{"compound": "rhombohedral ScAlGa2O6", "space_group": "#146", "method": "DFT-PBE", "remark": "doubtful: it includes the strain energy of another functional's geometry", "E_mix (ref. AlGaO3 and ScGaO3, both R3c) [meV atom⁻¹]": 11.31}
{"compound": "monoclinic lithium metaborate", "space_group": "#14", "system": "V_O[0] (4-fold site), 32-atom supercell, referenced to the pure elements", "method": "DFT-PBE", "remark": "doubtful: it includes the strain energy of another functional's geometry", "defect formation energy [eV]": 6.5}
{"compound": "orthorhombic Mg6As2BiSb", "space_group": "#42", "method": "SevenNet-0 (machine-learned potential)", "ΔHf [eV atom⁻¹]": -0.4}
{"compound": "rhombohedral NaSnS2", "space_group": "#166", "method": "DFT-PBEsol", "a-axis length [Å]": 3.849, "unit-cell parameter c [Å]": 20.26, "density [g/cm3]": 3.945, "average nearest-neighbor distance [Å]": 2.752, "shortest nearest-neighbor distance [Å]": 2.710, "lab value": "a = 3.69 Å"}
{"compound": "thortveitite-type magnesium diarsenate", "space_group": "#12", "system": "Bi_As, 1 in every 6 substituted", "method": "MACE-MPA-0 (machine-learned potential)", "substitution energy [eV]": 2.7}
{"compound": "rhombohedral AlNbN2", "space_group": "#166", "system": "(11-20) surface, 5.7 Å thick", "method": "DFT (LDA)", "average DOS within approximately ±0.2 eV of the Fermi level [states/eV per atom]": 0.460}
{"compound": "trigonal MoSSe", "space_group": "#164", "system": "V_Se[0], 24 atoms/cell", "method": "SCAN", "cell spin magnetic moment [μ_B]": 0.000, "maximum spin magnetic moment on a single atom [μ_B]": 0.000}
{"compound": "indium(II) sulfide", "system": "2D form", "method": "PBE+D3(BJ)", "E_vac − E_CBM [eV]": 4.7}
{"compound": "tetragonal SnSi5", "space_group": "#119", "method": "DFT-PBEsol", "a-axis length [Å]": 3.969, "unit-cell parameter c [Å]": 16.90}
{"compound": "tetragonal Al3AsSb2", "space_group": "#119", "method": "DFT (LDA)", "density [g/cm3]": 4.209, "average nearest-neighbor distance [Å]": 2.555, "mean bond length at the Al site for 4-fold coordination [Å]": 2.576}
{"compound": "orthorhombic Ti3CN2", "space_group": "#71", "system": "V_C[0], 30 atoms/cell", "method": "DFT-PBEsol", "average DOS within approximately ±0.4 eV of the Fermi level [states/eV per atom]": 0.351}
{"compound": "monoclinic SnGeS2Se2", "space_group": "#12", "system": "V_Sn[0], 36-atom supercell, referenced to the pure elements", "method": "vdW-DF-cx", "remark": "doubtful: it includes the strain energy of another functional's geometry", "defect formation energy [eV]": 3.3}
{"compound": "Ag2In3", "space_group": "P-3m1", "system": "(0001) surface, 11.7 Å film", "method": "AM05", "WF [eV]": 4.0}
{"compound": "W2Se3S", "space_group": "Cm", "system": "sheet, 1 layer", "method": "PBE+D3(BJ)", "remark": "doubtful", "E_vac − E_CBM [eV]": 3.7}
{"compound": "trigonal HfSSe", "space_group": "#156", "system": "2D form, 2 ML", "method": "DFT-PBE", "electron effective mass m* [mₑ]": 0.38}
{"compound": "HfNi", "system": "slab cut parallel to the (001) plane, ~10 Å thick", "method": "DFT-PBE", "average DOS within approximately ±0.2 eV of the Fermi level [states/eV per atom]": 0.804}
{"compound": "monoclinic NbTa3Se8", "space_group": "#12", "method": "optB88-vdW", "remark": "doubtful: it includes the strain energy of another functional's geometry", "ΔHf [eV atom⁻¹]": -0.6}
{"compound": "tetragonal gallium(III) antimonide", "space_group": "#119", "method": "DFT-PBEsol", "atomic volume [Å^3/atom]": 23}
{"compound": "trigonal SnSi3", "space_group": "#156", "method": "DFT-r2SCAN", "a-axis length [Å]": 4.025, "unit-cell parameter c [Å]": 6.687}
{"compound": "B1 zinc(II) oxide", "system": "(110) surface, 6.1 Å thick", "method": "DFT-PBE", "E_surf [J/m²]": 1.3}
{"compound": "rhombohedral LiAgTa2O6", "space_group": "#146", "system": "Ta_Ag[0], 40 atoms/cell", "method": "DFT-PBEsol", "remark": "doubtful: the moment doesn't fit the electron count, so bands are partly filled on this k-mesh", "cell spin magnetic moment [μ_B]": 0.717, "maximum spin magnetic moment on a single atom [μ_B]": 0.115}
{"compound": "CuPt-ordered InGaSb2", "space_group": "R3m", "system": "(11-20) surface, 11.2 Å film", "method": "PBE0+D4", "VBM depth below vacuum [eV]": 5.2}
{"compound": "indium monoiodide", "system": "slab cut parallel to the (010) plane, ~12 Å thick", "method": "HSE06@PBE", "computed direct band gap [eV]": 1.968}
{"compound": "wurtzite gallium(III) nitride", "space_group": "#186", "system": "(10-10) surface, 8.4 Å thick", "method": "HSE06@PBE", "E_vac − E_CBM [eV]": 3.9, "lab value": "electron affinity = 4.06 eV ((10-10) face, scanning tunnelling spectroscopy in vacuum)"}
{"compound": "monoclinic TiVSi4", "space_group": "#11", "method": "DFT-r2SCAN", "average DOS within approximately ±0.4 eV of the Fermi level [states/eV per atom]": 0.433}
{"compound": "Ti2CSn MAX phase", "space_group": "#194", "system": "Ti_Sn[0], 32-atom supercell, referenced to the pure elements", "method": "DFT-PBE", "defect formation energy [eV]": 1.1}
{"compound": "Ge2SSe", "system": "2D form", "method": "HSE06@PBE", "computed largest gap near EF [eV]": 1.601, "computed energy separation between the highest filled and lowest empty states [eV]": 1.601}
{"compound": "theta-tantalum mononitride", "system": "(11-20) surface, 5.9 Å thick", "method": "DFT-PBE", "WF [eV]": 4.4, "lab value": "TaN (phase not stated): work function = 4.3 eV (film, approximate, gate metal)"}
{"compound": "tetragonal WMo2", "space_group": "#139", "system": "(110) surface, 4.4 Å thick", "method": "DFT-PBEsol", "average DOS within approximately ±0.2 eV of the Fermi level [states/eV per atom]": 0.967}
{"compound": "orthorhombic ZrSn3O8", "space_group": "#71", "system": "V_O[0] (site 3 of 3), 24-atom supercell, referenced to the pure elements", "method": "MS2", "remark": "doubtful: it includes the strain energy of another functional's geometry", "defect formation energy [eV]": 4.6}
{"compound": "cubic nickel", "space_group": "#225", "method": "SevenNet-l3i5 (machine-learned potential)", "incompressibility [GPa]": 216, "lab value": "bulk modulus = 186 GPa (300 K)"}
{"compound": "ZrTiO4", "space_group": "P21", "system": "(100) surface, 9.9 Å film", "method": "PBE+U", "VBM depth below vacuum [eV]": 7.1}